Calculated properties

DFT (r2SCAN) run on Sr3Au2In7 in C2/m, monoclinic finished: a = 10.73 Å, unit-cell edge length b = 6.217 Å, c-axis lattice parameter = 10.21 Å, calculated density = 7.586 g/cm^3, mean nearest-neighbor separation = 3.050 Å, lattice angle β of the conventional cell = 110.2 degrees
DFT (r2SCAN) run on Sr3CoPtO6 in R-3c, Al substituting for Co, 1 in 4 finished: a = 9.576 Å, c-axis lattice parameter = 11.23 Å, ⟨d⟩ from the doped site to its 6 NNs = 1.988 Å, relative variation of the volume per atom = -0.169 %
DFT (r2SCAN) run on Cd5S3Te2 in Cm, N substituting for S (site 3 of 3), 1 in 9 finished: a = 14.26 Å, unit-cell edge length b = 4.239 Å, c-axis lattice parameter = 10.62 Å, ⟨d⟩ from the doped site to its 4 NNs = 2.168 Å, relative variation of the volume per atom = -3.038 %
DFT (r2SCAN) run on Ti6V2CN3 in Cm, monoclinic, substitutional P on the N site (site 2 of 3), 16.7% P-doped finished: a = 9.804 Å, unit-cell edge length b = 4.113 Å, c-axis lattice parameter = 8.526 Å, ⟨d⟩ from the doped site to its 6 NNs = 2.263 Å, relative variation of the volume per atom = 4.850 %
r2SCAN+D3(BJ) run on 1T-niobium disulfide in P-3m1, trigonal, substitutional O on the S site, 1 in every 18 substituted finished: a = 3.349 Å, c-axis lattice parameter = 5.905 Å, ⟨d⟩ from the doped site to its 3 NNs = 2.094 Å, relative variation of the volume per atom = -0.796 %
DFT (r2SCAN) run on Sr2Au4InSn3 in P-4m2, tetragonal, substitutional Mg on the In site, 1 in every 4 substituted finished: a = 4.678 Å, c-axis lattice parameter = 11.35 Å, ⟨d⟩ from the doped site to its 4 NNs = 2.765 Å, relative variation of the volume per atom = -0.517 %
DFT (r2SCAN) run on Cu2HgSiSTe3 in Cm, Sb substituting for Te (site 1 of 2), 1 in 12 finished: a = 8.479 Å, unit-cell edge length b = 8.465 Å, c-axis lattice parameter = 7.076 Å, ⟨d⟩ from the doped site to its 4 NNs = 2.614 Å, relative variation of the volume per atom = -0.120 %
DFT (PBEsol) run on K2NaZnF6 in I4/m, tetragonal, substitutional Al on the Zn site, 1 in every 4 substituted finished: a = 5.824 Å, c-axis lattice parameter = 8.276 Å, ⟨d⟩ from the doped site to its 6 NNs = 1.825 Å, relative variation of the volume per atom = -1.494 %
DFT (r2SCAN) run on barium carbonate (BaCO3) in Imm2, orthorhombic finished: a = 4.129 Å, unit-cell edge length b = 7.193 Å, c-axis lattice parameter = 5.411 Å
DFT (r2SCAN) run on Ag3Sb in Pmmn (remark: doubtful: the k-mesh, or the interpolation on it, may be too coarse) finished: a = 4.892 Å, unit-cell edge length b = 5.993 Å, c-axis lattice parameter = 5.307 Å; vs experiment: a = 4.85, b = 5.99, c = 5.24 Å (diffraction, on the paper's own axes)
DFT (PBEsol) run on Mn2IrNi3Ga2 in P-4m2, Au substituting for Ni (site 2 of 3), 1 in 12 finished: a = 3.835 Å, c-axis lattice parameter = 6.757 Å, ⟨d⟩ from the doped site to its 12 NNs = 2.654 Å, relative variation of the volume per atom = 2.184 %
DFT (r2SCAN) run on Ti2In3Al3 in Pmmm, orthorhombic finished: a = 4.175 Å, unit-cell edge length b = 4.209 Å, c-axis lattice parameter = 8.270 Å, calculated density = 5.955 g/cm^3, mean nearest-neighbor separation = 2.898 Å, mean separation ⟨d⟩ between indium and its 12 closest neighbors = 2.965 Å